First-principles data

| formula | space group | case | theory | remark | mean atomic volume [A^3/atom] | observed |
|---|---|---|---|---|---|---|
| TiNbAlC | P-3m1 | +1.2% uniaxial strain along [0001] | DFT-r2SCAN | - | 14.3 | - |
| orthorhombic ZrTi₂N₃ | No. 71 | +1% equibiaxial strain in (010) | PET-OMat-S (machine-learned potential) | - | 10.7 | - |
| hexagonal Zn₂InAlO₅ | No. 194 | +1% equibiaxial strain in (0001) | MACE-MPA-0 (machine-learned potential) | - | 12.0 | - |
| monoclinic Cu₂PbO₂ | No. 15 | - | PET-OMat-S (machine-learned potential) | - | 15.5 | volume 15.08 Å³/atom (diffraction) |
| tetragonal SnPb₄Se₅ | No. 119 | - | DFT-PBEsol | - | 31.0 | - |
| epsilon-tungsten hemicarbide | - | +1.5% equibiaxial strain in (0001) | DFT-r2SCAN | - | 12.7 | - |
| Ba2ZnWO6 | Fm-3m | - | revPBE | - | 14.1 | volume 13.37 Å³/atom (diffraction) |
| hexagonal ordered Ge₀.₅Si₀.₅O₂ | No. 173 | +3% uniaxial strain parallel to [0001] | DFT-PBEsol | - | 16.7 | - |
| Pt2Ru3 | I4/mmm | - | SevenNet-0 (machine-learned potential) | - | 14.9 | - |
| orthorhombic NbW | No. 65 | under 12 GPa | SCAN | - | 15.8 | - |
| PtNiSi2 | Pmc21 | +1% biaxial strain in the (010) plane | PET-OMat-S (machine-learned potential) | - | 13.8 | - |
| hexagonal Pt₂Ge | No. 194 | under 4.5 GPa | PET-OMat-S (machine-learned potential) | - | 15.6 | - |
| tetragonal HfWO₅ | No. 107 | - | DFT-PBE | - | 19.7 | - |
| trigonal Hf₅NbN₆ | No. 164 | +0.5% equibiaxial strain in (0001) | DFT-r2SCAN | - | 11.4 | - |
| hexagonal NaNbS₂ | No. 194 | - | DFT-PBEsol | - | 17.4 | volume 17.81 Å³/atom (diffraction) |
| NbW2MoS5Te3 | Pm | -1% biaxial strain in the (001) plane | DFT (LDA) | - | 19.8 | - |
| monoclinic Sn₄GeSi₇ | No. 8 | - | WC | - | 25.1 | - |
| TiNbN2 | I41/amd | - | DFT-r2SCAN | - | 10.1 | - |
| Pb2BiVO6 | P4/mmm | at 6 GPa | PET-OMat-S (machine-learned potential) | not the ground state | 14.1 | Pb2BiVO6 (Pc) at ambient pressure: volume 16.36 Å³/atom (diffraction) |
| CoFePdNi5 | P4/mmm | - | DFT-PBEsol | - | 11.2 | - |
| hexagonal CdIn₂SnO₆ | No. 187 | - | DFT (LDA) | - | 13.3 | - |
| tetragonal ordered Mo₀.₅W₀.₅O₃ | No. 99 | +0.75% equibiaxial strain in (001) | LAK | - | 14.4 | - |
| rhombohedral ordered Ta₀.₂Nb₀.₈C | No. 166 | +3% equibiaxial strain in (0001) | DFT-PBE | - | 11.7 | - |
| monoclinic ordered W₀.₅Mo₀.₅Si₂ | No. 12 | +2.25% equibiaxial strain in (001) | DFT-PBE | - | 14.1 | - |
| hexagonal Re₃As₂S₃ | No. 189 | - | PET-OMAD-S (machine-learned potential) | - | 15.7 | - |
| tetragonal Ti₄Co₅Ni | No. 123 | - | PET-OMat-S (machine-learned potential) | - | 12.7 | - |
| L1₁-ordered PtCu | - | - | DFT (LDA) | - | 13.0 | - |
| monoclinic PbCdTe₂ | No. 12 | -0.5% equibiaxial strain in (001) | DFT-PBEsol | - | 29.9 | - |
| zinc-blende ZnSe | - | under 3 GPa | DFT-PBE | - | 22.5 | ZnSe (F-43m) at ambient pressure: volume 22.76 Å³/atom (diffraction) |
| orthorhombic indium sesquitelluride | No. 44 | - | PBE+D3(BJ) | - | 35.5 | In2Te3 (F-43m): volume 35.18 Å³/atom (diffraction) |
| rhombohedral CuSn | No. 166 | - | DFT-r2SCAN | - | 18.6 | CuSn (P63/mmc): volume 19.33 Å³/atom (diffraction) |
| tetragonal YSc₂N₃ | No. 139 | - | DFT-r2SCAN | - | 12.6 | - |